DFT results

Q: What does PET-MAD-S 1.6 (machine-learned potential) give for Ag6Cu (R-3m, No. 166)?
A: The average volume per atom is 16.6 Å^3/atom.

Task: estimate the DFT (r2SCAN) result for NbIr2 (I41/amd).
Answer: average volume per atom 15.3 Å^3/atom

Task: estimate the MACE-MPA-0 (machine-learned potential) result for SrS6 (C2/c, No. 15).
Answer: average volume per atom 27.7 Å^3/atom

Q: What does PET-MAD-S 1.6 (machine-learned potential) give for Be3ZnTeS3 (R3m, No. 160)?
A: The average volume per atom is 17.5 Å^3/atom.

Task: estimate the DFT (PBEsol) result for Ir5Rh4 (I4/mmm, No. 139).
Answer: average volume per atom 13.8 Å^3/atom

Task: estimate the DFT (PBEsol) result for Ir2BiO6 (P-31m, No. 162) (remark: not the ground state).
Answer: average volume per atom 12.7 Å^3/atom

Task: estimate the DFT (PBEsol) result for InGaWO6 (P-42_1m, No. 113).
Answer: average volume per atom 11.3 Å^3/atom

Task: estimate the DFT (PBEsol) result for Sr8Ag (I4/mmm, No. 139).
Answer: average volume per atom 45.7 Å^3/atom

Q: What does DFT (PBEsol) give for TiVO4 (Imm2, No. 44)?
A: The average volume per atom is 10.9 Å^3/atom.

Task: estimate the DFT (PBEsol) result for CeS2 (Fm-3m).
Answer: average volume per atom 22.5 Å^3/atom
As measured, CeS2 (Pnma) has a volume of 22.42 Å³/atom (diffraction).

Task: estimate the DFT (PBEsol) result for BaSrAg2AsSb (Imm2, No. 44).
Answer: average volume per atom 27.3 Å^3/atom

Task: estimate the SevenNet-l3i5 (machine-learned potential) result for Sc3SnO (P4/mbm) (remark: doubtful).
Answer: average volume per atom 17.1 Å^3/atom

Task: estimate the hybrid DFT (HSE06) result for SrCaAuP (Cm, No. 8).
Answer: average volume per atom 30.1 Å^3/atom

Q: What does PET-OMat-S (machine-learned potential) give for TlCdSbCl6 (P312, No. 149)?
A: The average volume per atom is 33.2 Å^3/atom.

Task: estimate the MS2 result for wolfram (Im-3m, No. 229).
Answer: average volume per atom 15.6 Å^3/atom
Experimentally, it has a volume of 15.85 Å³/atom (diffraction).

Q: What does DFT (r2SCAN) give for Ga4InAsP4 (C2, No. 5)?
A: The average volume per atom is 21.7 Å^3/atom.

Task: estimate the DFT (PBEsol) result for Zr2Ti3RuN6 (C2/m, No. 12).
Answer: average volume per atom 10.2 Å^3/atom

Q: What does MACE-MPA-0 (machine-learned potential) give for Y2Ni2Al3Ga (Cm)?
A: The average volume per atom is 17.7 Å^3/atom.

Task: estimate the PET-MAD-S 1.6 (machine-learned potential) result for InGa5Sb3BiAs2 (Pm, No. 6).
Answer: average volume per atom 28.2 Å^3/atom

Q: What does rVV10 give for Mn2NiO8 (P-3)?
A: The average volume per atom is 13.2 Å^3/atom.

Task: estimate the DFT (r2SCAN) result for AgCo4MnTe2Se6 (R3m, No. 160).
Answer: average volume per atom 19.9 Å^3/atom

Q: What does DFT (PBEsol) give for B-type yttrium sesquioxide?
A: The average volume per atom is 13.5 Å^3/atom.
Experiment gives Y2O3 (Ia-3) a volume of 14.91 Å³/atom (diffraction).

Task: estimate the SevenNet-0 (machine-learned potential) result for Hg2Zn2S3Se (Cm, No. 8).
Answer: average volume per atom 24.4 Å^3/atom

Q: What does DFT (r2SCAN) give for Ag2Zn2AlGaTe6 (P1, No. 1)?
A: The average volume per atom is 30.0 Å^3/atom.